Computed values

Formula, Space group, Theory, Average volume per atom [Å³ per atom], experiment
CuZn2AlS4, I-42m, r²SCAN+rVV10, 18.8, -
NbAs, P-6m2, r²SCAN, 17.6, NbAs (I41md): volume 17.39 Å³/atom (diffraction)